{"formula": "AuFeK2Cl6", "sg": "P2_1/c", "xc": "r2SCAN+rVV10", "V/N [Å3/atom]": 25.6}
{"formula": "Ag2NaPS4", "sg": "I222", "xc": "r2SCAN+rVV10", "V/N [Å3/atom]": 20.8}
{"formula": "Cu2LaGe2", "sg": "I4/mmm", "xc": "DFT-PBE", "V/N [Å3/atom]": 18.4}
{"formula": "CaCu5-type Fe5Gd", "xc": "DFT-r2SCAN", "V/N [Å3/atom]": 15.1, "expt.": "volume = 14.36 Å³/atom (diffraction)"}
{"formula": "MnCoLi2S4", "sg": "I-4", "xc": "DFT-r2SCAN", "V/N [Å3/atom]": 19.5}
{"formula": "YCoH3", "sg": "Cmcm", "xc": "DFT-r2SCAN", "V/N [Å3/atom]": 9.3}
{"formula": "Cu3IrH6", "sg": "P-31c", "xc": "DFT-r2SCAN", "V/N [Å3/atom]": 9.8}
{"formula": "PrBS3", "sg": "C2/c", "xc": "DFT-r2SCAN", "V/N [Å3/atom]": 23.3, "expt.": "PrBS3 (Pna21): volume = 20.19 Å³/atom (298 K, diffraction)"}
{"formula": "FeBeNaO3", "sg": "Cc", "xc": "r2SCAN+U", "V/N [Å3/atom]": 10.7}
{"formula": "Fe4TiSc", "sg": "F-43m", "xc": "DFT-r2SCAN", "V/N [Å3/atom]": 14.0}
{"formula": "ReIn6O12", "sg": "R-3", "xc": "DFT-r2SCAN", "V/N [Å3/atom]": 12.3}
{"formula": "Ce2SrBaO6", "sg": "R3", "xc": "DFT-r2SCAN", "V/N [Å3/atom]": 17.6}
{"formula": "SbSiI6Cl", "sg": "P-3", "xc": "r2SCAN+rVV10", "V/N [Å3/atom]": 42.0}
{"formula": "MnTlTe2", "sg": "P-3m1", "xc": "DFT-r2SCAN", "V/N [Å3/atom]": 29.4}
{"formula": "CuPtSc", "sg": "Pnma", "xc": "DFT-r2SCAN", "V/N [Å3/atom]": 16.5}
{"formula": "BePdLi", "sg": "P4/nmm", "xc": "DFT-r2SCAN", "V/N [Å3/atom]": 13.3}
{"formula": "LaMnGeO", "sg": "P4/nmm", "xc": "DFT-r2SCAN", "V/N [Å3/atom]": 19.2}
{"formula": "Lu7Ir2Se2", "sg": "Imm2", "xc": "DFT-PBE", "V/N [Å3/atom]": 23.6}
{"formula": "TlFeSe2O8", "sg": "P-3", "xc": "DFT-r2SCAN", "V/N [Å3/atom]": 15.4}
{"formula": "Rb2LiMoCl6", "sg": "P-6m2", "xc": "r2SCAN+U+rVV10", "V/N [Å3/atom]": 26.0}
{"formula": "SnSrN2", "sg": "I-42d", "xc": "DFT-r2SCAN", "V/N [Å3/atom]": 17.0}
{"formula": "Co3Li3Te2O12", "sg": "P-1", "xc": "r2SCAN+U", "V/N [Å3/atom]": 9.7}
{"formula": "double perovskite NbLa2LiO6", "xc": "DFT-r2SCAN", "V/N [Å3/atom]": 12.9}
{"formula": "V3K3O8", "sg": "P-3m1", "xc": "r2SCAN+U", "V/N [Å3/atom]": 14.5}
{"formula": "NiCoHf4", "sg": "I422", "xc": "DFT-r2SCAN", "V/N [Å3/atom]": 17.9}
{"formula": "Fe2Co2Cs3O8", "sg": "P1", "xc": "r2SCAN+U", "V/N [Å3/atom]": 19.0}
{"formula": "HfFeGe", "sg": "P-62m", "xc": "DFT-r2SCAN", "V/N [Å3/atom]": 15.6}
{"formula": "CsSmSe2", "sg": "R-3m", "xc": "DFT-r2SCAN", "V/N [Å3/atom]": 34.0}
{"formula": "Au4K2S3", "sg": "I-42m", "xc": "DFT-r2SCAN", "V/N [Å3/atom]": 26.9}
{"formula": "NbAlCaBaO6", "sg": "F-43m", "xc": "DFT-r2SCAN", "V/N [Å3/atom]": 12.0}
{"formula": "CoLa4LiO8", "sg": "Cmmm", "xc": "r2SCAN+U", "V/N [Å3/atom]": 13.0}
{"formula": "TiAgTlF7", "sg": "P2_1", "xc": "r2SCAN+U", "V/N [Å3/atom]": 15.2}